Simulation summary

AgAlTe2 (space group Amm2), pressure: 0.5 GPa | PBE+D3(BJ) | lattice constant a 3.899 Å | b lattice parameter 3.883 Å | lattice constant c 13.57 Å | crystal density 6.304 g/cc | nearest-neighbor distance averaged over all atoms 2.764 Å | minimum first-shell coordination distance d_min of Ag 2.815 Å
Zr2TiNiSi4 (space group Pm), -1.5% biaxial strain in the (100) plane | GGA-PBE | lattice constant a 5.264 Å | b lattice parameter 3.700 Å | lattice constant c 6.359 Å | crystal density 5.410 g/cc | nearest-neighbor distance averaged over all atoms 2.504 Å | minimum first-shell coordination distance d_min of Ni 2.400 Å
L10 AuCu (space group P4/mmm), +1% biaxial strain in the (001) plane | GGA-PBEsol | lattice constant a 2.828 Å | lattice constant c 3.618 Å | crystal density 14.95 g/cc | nearest-neighbor distance averaged over all atoms 2.697 Å | minimum first-shell coordination distance d_min of Au 2.697 Å | longest Au bond length in the first coordination shell 2.828 Å [experimental value: unstrained AuCu (tetra-auricupride, P4/mmm): density = 15.03 g/cm³; unstrained AuCu (P4/mmm): a = 2.8, c = 3.67 Å (diffraction)]
alpha-PbO (space group P4/nmm), -1.5% biaxial strain in the (001) plane | PBE+D3(BJ) | lattice constant a 3.970 Å | lattice constant c 5.084 Å | crystal density 9.248 g/cc | nearest-neighbor distance averaged over all atoms 2.325 Å | minimum first-shell coordination distance d_min of Pb 2.325 Å | longest Pb bond length in the first coordination shell 2.325 Å [experimental value: unstrained PbO (litharge (tetragonal), P4/nmm): density = 9.35 g/cm³; unstrained PbO (tetragonal, P4/nmm): a = 3.98, c = 5.02 Å]
NbWSi4 (space group P2_1/m), -1.2% equibiaxial strain in (001) | GGA-PBEsol | lattice constant a 4.543 Å | b lattice parameter 4.514 Å | lattice constant c 7.962 Å | crystal density 7.914 g/cc | nearest-neighbor distance averaged over all atoms 2.608 Å | minimum first-shell coordination distance d_min of W 2.609 Å
Ba3Al2Si2 (space group Immm) | r²SCAN | lattice constant a 4.309 Å | b lattice parameter 5.141 Å | lattice constant c 19.95 Å | crystal density 3.923 g/cc | nearest-neighbor distance averaged over all atoms 2.971 Å | minimum first-shell coordination distance d_min of Ba 3.507 Å [experimental value: a = 4.204, b = 5.081, c = 19.57 Å (diffraction, on the paper's own axes)]
Hf3W3Zr2C4 (space group P3m1), +2.4% biaxial strain in the (0001) plane | GGA-PBEsol | lattice constant a 3.219 Å | lattice constant c 20.05 Å | crystal density 12.16 g/cc | nearest-neighbor distance averaged over all atoms 2.358 Å | minimum first-shell coordination distance d_min of Hf 2.217 Å | longest Hf bond length in the first coordination shell 2.258 Å
alpha-Sn (space group Fd-3m) | DFT-LDA | lattice constant a 6.477 Å | crystal density 5.804 g/cc | nearest-neighbor distance averaged over all atoms 2.805 Å | minimum first-shell coordination distance d_min of Sn 2.805 Å | longest Sn bond length in the first coordination shell 2.805 Å [experimental value: a = 6.5 Å (α (gray tin), diamond, 286 K), density = 5.77 g/cm³ (α (gray), 293 K)]